GeC, isolated sheet, bilayer, 0° twist, C atop C / DFT (LDA) / electron affinity: 3.6 eV
SrMnO3 (P6_3/mmc, hexagonal) / DFT-PBE / magnetic moment: 0.6 μB/atom
KSnSb (P63mc) / TPSS / calculated band gap: 0.4 eV [observed: optical gap = 0.54 eV (from a Tauc plot for an indirect gap, at an unstated temperature, by diffuse reflectance)]
YLuO3 (P-3m1, trigonal), 4/4 SL / mBJ / calculated band gap: 5.6 eV
MgGeAsP (I2_12_12_1, orthorhombic), 1/1 SL / MACE-MPA-0 (machine-learned potential) / elastic Debye temperature: 288.5 K
Al2AsP (P-4m2), 3 + 3 superlattice / MACE-MPA-0 (machine-learned potential) / volume: 22 Å³/atom
SnBiSbS4, sheet / PBE0@PBE (remark: doubtful) / ionization potential: 6.3 eV
TiWSeS (P3m1) / PET-OMAD-S (machine-learned potential) / volume: 15 Å³/atom
Ru2GeSi (P2_1, monoclinic) / DFT-PBE / volume: 14 Å³/atom
ScLuO3 (P3m1, trigonal) / DFT-PBE / density: 7.404 g/cm³ / mean distance to the nearest neighbour: 2.159 Å / lattice constant a: 3.484 Å / lattice constant c: 5.715 Å / mean distance from Sc to its 7 nearest neighbours: 2.270 Å
GaAlP2 (Pmc21) / DFT (LDA) / lattice constant a: 3.824 Å / lattice constant b: 6.616 Å / lattice constant c: 6.294 Å / density: 3.309 g/cm³ / mean distance to the nearest neighbour: 2.341 Å / mean distance from Ga to its 4 nearest neighbours: 2.342 Å
cubic CsCdCl3 (Pm-3m) / DFT-PBEsol / formation energy: -1.5 eV/atom [observed: CsCdCl3 (6-layer polytype, P63/mmc): formation enthalpy = -873 kJ/mol, or -1.81 eV/atom (powder, 298.1 K, solution calorimetry)]
CuGeO2 (P3m1, trigonal) / DFT (LDA) / largest spin moment on one atom: 0.001 μB
Li2CuHgSb2 (P3m1), 3 + 3 superlattice / DFT-PBEsol / density: 7.071 g/cm³ / mean distance to the nearest neighbour: 2.725 Å / lattice constant a: 4.411 Å / lattice constant c: 21.80 Å / mean distance from Hg to its 7 nearest neighbours: 2.824 Å / mean distance from Cu to its 7 nearest neighbours: 2.680 Å
RbKNb2O6 (P4mm, tetragonal), 1/1 SL / MACE-MPA-0 (machine-learned potential) / bulk modulus: 42 GPa
CoNiCu (P3m1, trigonal) / DFT-PBE / density of states within about 0.4 eV of the Fermi level: 1.048 states/eV per atom / spin polarisation near the Fermi level: -62.59 % / largest spin moment on one atom: 1.633 μB
InSn (P3m1, trigonal), 4/4 SL / DFT (r2SCAN) / density of states within about 0.4 eV of the Fermi level: 0.496 states/eV per atom
Zn4S3Se (Cm) / DFT (r2SCAN) / mean distance from Zn to its 4 nearest neighbours: 2.363 Å
Si2N2O (Cmc2_1, orthorhombic) / DFT-PBE / lattice constant a: 8.998 Å / lattice constant b: 5.560 Å / lattice constant c: 4.909 Å / density: 2.709 g/cm³ / mean distance to the nearest neighbour: 1.685 Å / mean distance from Si to its 4 nearest neighbours: 1.720 Å [observed: a = 8.891, b = 5.478, c = 4.83 Å (diffraction, on the paper's own axes), density = 2.84 g/cm³ (sinoite)]
AlGaAs2 (P3m1, trigonal), 1/1 SL / GLLB-SC / electron effective mass: 0.09 m_e
MoTe2, isolated sheet, bilayer, 0° twist, Te atop Te / PBE+D3(BJ) / ionization potential: 4.8 eV
Ca2ScReO6 (Fm-3m) / AM05 (remark: doubtful) / magnetic moment: 0.0 μB/atom
KLaSb (Imm2) / DFT-PBE / volume: 37 Å³/atom
Pd2GeSi (Pmc2_1, orthorhombic) / TPSS / formation energy: -0.5 eV/atom